Task: estimate the HSE06+D3 result for Hg<sub>2</sub>Ga(BC<sub>4</sub>N<sub>4</sub>)<sub>3</sub>(CN)<sub>4</sub> (#156).
Answer: ΔH<sub>f</sub> 0.44 eV per atom

Task: estimate the the Bethe-Salpeter equation (on r²SCAN's bands) result for alpha-Zn2V2O7 (C2/c) (gap: HSE06).
Answer: lowest singlet exciton binding energy from the Bethe–Salpeter equation 1.130 eV, E(first bright exciton) − E(S<sub>1</sub>) 0.000 meV, energy of the first non-dark singlet exciton relative to the lowest singlet 0.000 meV, total oscillator strength f<sub>tot</sub> of the first bright exciton 0.13 per nm³, oscillator strength f of the lowest-energy bright exciton, maximized over light polarization 0.4 per nm³ and E(S<sub>1</sub>) − E(T<sub>1</sub>) 178.2 meV

Task: estimate the r2SCAN result for Ni<sub>4</sub>FeS<sub>4</sub> (#99).
Answer: atomic volume 15.3 Å³ per atom

Task: estimate the r2SCAN result for Ho<sub>3</sub>PdGe<sub>3</sub> (#12) (remark: 4f moments left out).
Answer: magnetic moment 0.00 μB per atom

Experiment gives Tl2O3 (C-M2O3 type, Ia-3) a formation enthalpy of -0.819 eV/atom (298 K).
Task: estimate the r2SCAN result for Tl2O3 (Ia-3) (no spin).
Answer: ΔH<sub>f</sub> -0.78 eV per atom

Task: estimate the r²SCAN+U result for Ni<sub>5</sub>MnO<sub>4</sub>(BO<sub>3</sub>)<sub>2</sub> (#26).
Answer: atomic volume 9.2 Å³ per atom

Q: What does G0W0@r²SCAN, before the exciton give for YHfF<sub>7</sub> (#4)?
A: The calculated G₀W₀ quasiparticle gap (excitonic effects neglected) is 11.70 eV.

Task: estimate the r²SCAN+rVV10 result for a stannite CZGeS(1 1 0) slab (remark: may be polar).
Answer: surface energy per unit area 0.78 J m-2

Task: estimate the HSE06 result for Sn<sub>2</sub>O<sub>3</sub> (#148).
Answer: calculated smallest direct band-gap energy E<sub>g</sub>,dir 3.49 eV

Q: What does r2SCAN give for Tb2HfAl9 (P4/mmm) (remark: 4f moments left out)?
A: The magnetic moment is 0.00 μB per atom.

Q: What does r2SCAN give for Y<sub>3</sub>Zn<sub>8</sub> (#71)?
A: The magnetic moment is 0.00 μB per atom.

Q: What does r2SCAN give for AgGa5Se4S4 (P-4)?
A: The energy gain upon hole self-trapping is 0.15 eV and the depth of the in-gap state of the self-trapped hole is 0.38 eV.

In the lab, Cs2LiVO4 (Cmc21) shows an optical gap of 3.7 eV (at an unstated temperature, by diffuse reflectance, on a polycrystalline sample).
Q: What does HSE06 give for Cs2LiVO4 (Cmc21)?
A: The calculated smallest direct band-gap energy E<sub>g</sub>,dir is 5.71 eV and the calculated band gap with SOC is 5.63 eV.

Q: What does r2SCAN give for the (010) surface of HoNiGa4 (Cmcm) (no spin)?
A: The surface energy per unit area is 1.18 J m-2.

Task: estimate the r2SCAN result for ordered Sn<sub>0.75</sub>Si<sub>0.25</sub>O<sub>2</sub> (#154).
Answer: atomic volume 15.6 Å³ per atom

Q: What does r2SCAN give for Ca<sub>7</sub>CoZr<sub>12</sub>O<sub>32</sub> (#8) (remark: the magnetic order is undecided)?
A: The maximum magnetic moment on an individual atom is 2.61 μ_B, the magnetization is 0.05 T and the energy change from FM to the most stable non-FM ordering is 0.0 meV per magnetic atom.

Q: What does HSE06, as a correction to r²SCAN+rVV10 give for the (11-20) surface of LiGe3AsTe5 (R3m) (remark: a learned potential puts a cut that couldn't be used 0.07 J/m² lower)?
A: The ionisation energy calculated with HSE06 is 4.59 eV and the depth of the HSE06 conduction band edge below the vacuum level at the most stable surface is 4.00 eV.

Q: What does an optimally tuned hybrid with spin-orbit coupling give for ordered LiTa<sub>0.5</sub>Nb<sub>0.5</sub>O<sub>3</sub> (#146)?
A: The calculated E<sub>gap</sub> is 5.60 eV.

Task: estimate the r²SCAN+rVV10 result for Sr<sub>8</sub>AuBi<sub>5</sub> (#82).
Answer: crystal density 6.35 g/cm3, decomposition energy (negative if stable) 26 meV per atom and atomization energy per atom 3.37 eV per atom

Q: What does r²SCAN+rVV10 give for Nd3NSe3 (Pnma)?
A: The atomic volume is 25.3 Å³ per atom.

Task: estimate the r2SCAN result for the DyRhGa<sub>5</sub> (112) surface (#123) (remark: on (112), with the saddle 0.10 eV below the gas).
Answer: r2SCAN H<sub>2</sub>O(g) dissociative chemisorption barrier 0.00 eV

Q: What does B3LYP give for La<sub>16</sub>Bi<sub>15</sub>InO<sub>48</sub> (#146)?
A: The atomic volume is 18.1 Å³ per atom.

Task: estimate the r2SCAN result for SrPbS<sub>2</sub> (#166).
Answer: magnetic moment 0.00 μB per atom

Task: estimate the r2SCAN result for NbF<sub>4</sub> (#139).
Answer: magnetic moment 0.00 μB per atom